When the (100) surface plane of WTiO4 (I-4m2) (slab thickness = 5.9 Å) is calculated with LDA, the density of states within about 0.2 eV of the Fermi energy is 0.397 states/eV per atom.

When a 2D sheet of ordered GaSe0.5S0.5 (P-3m1) (1L) is calculated with GLLB-SC, the calculated Eg (direct) is 3.728 eV.

We ran PBEsol on ordered Al0.5In0.5N (P-4m2) and found that its V/N is 13 A^3/atom.

When the (110) surface plane of Li2SiO3 (Cmc2_1) (slab thickness = 4.7 Å) is calculated with HSE06@PBE, the calculated Eg (direct) is 5.442 eV.

When a neutral gallium vacancy defect (VGa) (next to 1 As and 3 P) in Ga3P2As (P3m1) (24-atom supercell, referenced to the pure elements) is calculated with PBEsol (remark: doubtful), the ΔEf is 3.7 eV.

We ran rev-vdW-DF2 on Sb substituting for Te in PtSTe (P-3m1) (1 in 8) and found that its density of states within about 0.4 eV of the Fermi energy is 0.448 states/eV per atom.

We ran SevenNet-l3i5 (machine-learned potential) on Cs2Rb3KBr6 (Cmmm) and found that its vt (polycrystal) is 1.267 km/s and its Debye temperature (elastic) is 125.0 K.

We ran PBEsol on substitutional oxygen on the nitrogen site (ON) in delta′-NbN (P6_3/mmc) (1 of 18 replaced) and found that its density of states within about 0.4 eV of the Fermi energy is 0.189 states/eV per atom.

When Ta5NbN6 (P-62m) is calculated with RPBE, the density of states within about 0.4 eV of the Fermi energy is 0.120 states/eV per atom.

When a neutral oxygen vacancy defect (VO) (site 2 of 2) in ZnFe2HfO6 (R3) (40 atoms/cell) is calculated with r2SCAN+rVV10, the total spin magnetic moment of the cell is 0.002 μ_B and the maximum spin magnetic moment on a single atom is 3.784 μ_B.

We ran r2SCAN on Zr3CN2 (Immm) and found that its density of states within about 0.2 eV of the Fermi energy is 0.271 states/eV per atom.

When Ni2B (I4/mcm) is calculated with LDA, the density of states within about 0.4 eV of the Fermi energy is 0.585 states/eV per atom.

We ran PBE on substitutional zinc on the silver site (ZnAg) in chalcopyrite AgGaSe2 (1 of 8 replaced) and found that its lattice parameter along the a axis is 6.014 Å, its lattice parameter c is 11.41 Å, its mean dopant-site bond length (CN = 4) is 2.552 Å and its relative variation of the volume per atom is 0.337 %.

When substitutional sulfur on the nitrogen site (SN) (site 2 of 7) in Y3Sc2Al2N7 (R3m) (1 of 21 replaced) is calculated with HSE06 (remark: doubtful), the total spin magnetic moment of the cell is 0.500 μ_B and the maximum spin magnetic moment on a single atom is 0.054 μ_B.

We ran PW91 on a neutral Ti vacancy in Pb2HfTiO6 (P4mm) (40-atom cell) and found that its total spin magnetic moment of the cell is 2 μ_B and its maximum spin magnetic moment on a single atom is 0.868 μ_B.

We ran MACE-MPA-0 (machine-learned potential) on PtCuAl2 (P2_1) (remark: without LO-TO splitting) and found that its highest optical phonon frequency at Γ is 346 cm-1.

When the (010) surface plane of Zr2Ti2NbN5 (Immm) (slab thickness = 6.6 Å) is calculated with PBE, the density of states within about 0.2 eV of the Fermi energy is 0.357 states/eV per atom.

When a sheet of 3R-MoSSe (R3m) (1 layer) is calculated with LDA (remark: doubtful), the conduction band minimum below the vacuum level is 4.4 eV.

We ran PBE on GaAlNAs (P3m1) and found that its V/N is 17 A^3/atom.

When a 2D sheet of WReMoS3Se3 is calculated with PBEsol, the E_form is -0.6 eV atom⁻¹.

We ran r2SCAN on ordered NiSi0.5Ge0.5 (Pmc2_1) and found that its density of states within about 0.2 eV of the Fermi energy is 0.257 states/eV per atom.

We ran PBEsol on the (001) surface plane of NaSb (P2_1/c) (slab thickness = 11.0 Å) and found that its conduction band minimum below the vacuum level is 2.7 eV.

We ran LDA on NiWO4 (P2/c) and found that its V/N is 10 A^3/atom. When it is measured, the volume is 10.65 Å³/atom (diffraction).

We ran SevenNet-0 (machine-learned potential) on substitutional oxygen on the nitrogen site (ON) (next to 3 Sn and 1 Zn) in ZnSnN2 (R3m) (1 of 14 replaced) and found that its substitution energy is -2.4 eV.

When the (110) surface plane of CoAuSb4 (P2/m) (slab thickness = 9.5 Å) is calculated with PBE, the workfunction is 4.4 eV.

When ordered Al0.75In0.25As (P-43m) is calculated with PET-OMAD-S (machine-learned potential), the shear modulus (VRH average) is 31.93 GPa, the Young's modulus (Voigt–Reuss–Hill average) is 81.98 GPa, the ΔH_mix relative to InAs (F-43m) and AlAs (F-43m) is 9.444 meV/atom, the Poisson's ratio (Voigt–Reuss–Hill average) is 0.284, the Vickers hardness (empirical model) is 4.821 GPa and the longitudinal wave velocity of the polycrystalline aggregate is 4.980 km/s.

When the (0001) surface plane of 4H hexagonal Ag (slab thickness = 7.0 Å) is calculated with SCC-DFTB (tight binding) (remark: doubtful: the k-mesh, or the interpolation on it, may be too coarse), the surface energy γ is 1.1 J/m2. In experiments on Ag (Fm-3m), the mean surface energy is 1.14 J/m² (crystal-vapor).

When the neutral oxygen interstitial (O_{i}) in Cd3ZnS3Se (Ima2) (32 atoms/cell) is calculated with HSE06, the calculated maximum bandgap in the neighbourhood of the Fermi energy is 2.011 eV and the calculated energy gap between occupied and unoccupied states is 2.011 eV.

We ran PBEsol on the (11-20) surface of w-BN (P63mc) (7.7 Å film) and found that its conduction band minimum below the vacuum level is 2.8 eV. In the lab, BN (cubic, F-43m) shows an electron affinity of -0.3 eV.

We ran revPBE+D3(BJ) on BiSb3STe5 (Cm) and found that its V/N is 30 A^3/atom.

When a 2D sheet of PbBr2 (Cmce) (thickness of 2 layers) is calculated with r2SCAN, the conduction band minimum below the vacuum level is 4.1 eV.

We ran LDA on Ga2AlAs3 (I-4m2) (remark: doubtful: it includes the strain energy of another functional's geometry) and found that its E_form is -0.3 eV atom⁻¹.